Computed values

calcite CaCO3 in R-3c
functional: DFT (PBEsol)
electron band mass: 1.75 m_e

cuprite (red copper oxide), +1% biaxial (001) strain at constant perpendicular cell length
functional: PBE+D3
electron band mass: 0.94 m_e
observed: unstrained Cu2O (Pn-3m): electron mass 0.96 m_e

potassium tetrafluoropalladate(II) in P4/mmm
functional: DFT (r2SCAN)
remark: doubtful
electron band mass: 2.83 m_e

Al1 Ga1 P2 in P-4m2
functional: DFT (r2SCAN)
electron band mass: 0.45 m_e

tetragonal lead(II) titanate, under an applied pressure of 10 GPa
functional: DFT (PBE)
remark: doubtful
electron band mass: 0.71 m_e

Mg1 Se2 Zn1 in R-3m
functional: WC
electron band mass: 0.22 m_e

As4 Br1 K1 O6 in P6/mmm
functional: DFT (PBEsol)
electron band mass: 0.38 m_e

Al2 As1 B1 P2 in P3m1
functional: rSCAN
electron band mass: 0.35 m_e

Hg1 S1 Se2 Zn2 in I-4m2
functional: DFT (PBEsol)
electron band mass: 0.05 m_e

LiYTe2 in R-3m
functional: DFT (PBEsol)
electron band mass: 0.36 m_e

Al1 B2 N2 P1 in P3m1
functional: DFT (r2SCAN)
electron band mass: 0.40 m_e

Al1 N4 Sc3 in I4/mmm, (001) biaxial strain, ε = -0.5%
functional: optB88-vdW
remark: doubtful
electron band mass: 0.22 m_e

hexagonal trilithium phosphide in P6_3/mmc
functional: DFT (PBE)
electron band mass: 0.30 m_e

Ag3 Cl4 Li1 in Pm-3m
functional: r2SCAN+D3(BJ)
electron band mass: 0.30 m_e

copper indium disulfide in R-3m
functional: DFT (PBE)
electron band mass: 0.20 m_e
observed: CuInS2 (I-42d): electron mass 0.16 m_e

MgZn2Se3 in I-4m2
functional: DFT (PBEsol)
electron band mass: 0.12 m_e